Within hybrid DFT (HSE06), WMo3Se2Te6 (Imm2) is found to have a calculated minimum direct band gap of 1.060 eV.

selenium monosulfide (SeS) (C2) (C2 ordering, 100% unlike pairs) was studied in PBEsol+D3, where its calculated minimum direct band gap equals 0.611 eV.

Within DFT (PBE), Ge2N2O (Cmc2_1) (+1.5% biaxial (001) strain at constant perpendicular cell length) is found to have a calculated minimum direct band gap of 2.373 eV.

Within PBE0, defect chalcopyrite HgAl2Se4 (at p = 2 GPa) is found to have a calculated minimum direct band gap of 3.232 eV.

Within HSE06@PBE, columbite magnesium metaniobate is found to have a calculated minimum direct band gap of 5.642 eV. Experiment gives MgNb2O6 (Pbcn) an optical gap of 4.2 eV (single crystal, 15 K, optical absorption edge).

A nanosheet of Bi3SbSe6 was studied in HSE06@PBE, where its calculated minimum direct band gap equals 1.548 eV.

GaAlB2N4 (Amm2) (under uniaxial strain of +2% in the [100] direction, other dimensions fixed) was studied in GW (G0W0 from PBE), where its calculated minimum direct band gap equals 4.484 eV.

Ge5Si7 (Cm) (under biaxial strain of +1% in the (001) plane) was studied in HSE06@PBE, where its calculated minimum direct band gap equals 1.206 eV.

HfZr3O8 (Amm2) (-3% biaxial strain in the (001) plane, other dimensions held) was studied in HSE06@PBE, where its calculated minimum direct band gap equals 6.466 eV.

PbSnBr4 (P4/nmm) was studied in DFT (LDA), where its calculated minimum direct band gap equals 1.508 eV.

Tl2Te5 (I4/m) (under biaxial strain of -0.8% in the (110) plane) was studied in r2SCAN+D3(BJ) (remark: doubtful: the gap is so narrow that the bands may be crossed or inverted), where its calculated minimum direct band gap equals 0.077 eV.

lutetium scandium oxide (LuScO3) (P3m1) was studied in hybrid DFT (HSE06), where its calculated minimum direct band gap equals 5.671 eV.

anatase-type zirconium(IV) oxide (under uniaxial strain of -2.25% in the [001] direction, other dimensions fixed) was studied in PBE0@PBE, where its calculated minimum direct band gap equals 6.820 eV. Measurements on unstrained ZrO2 (monoclinic, P21/c) find a smallest direct gap of 5.3 eV (electron energy loss spectroscopy).

La4Y2O9 (C2/m) (under biaxial strain of -0.8% in the (001) plane) was studied in DFT (r2SCAN), where its calculated minimum direct band gap equals 4.407 eV.

Si2GeO6 (C2) (under biaxial strain of +3.6% in the (001) plane) was studied in DFT (PBE), where its calculated minimum direct band gap equals 4.637 eV.

Within DFT (PBEsol), In2AlAs3 (Cc) (+2% biaxial (010) strain at constant perpendicular cell length) (remark: doubtful: the gap is so narrow that the bands may be crossed or inverted) is found to have a calculated minimum direct band gap of 0.055 eV.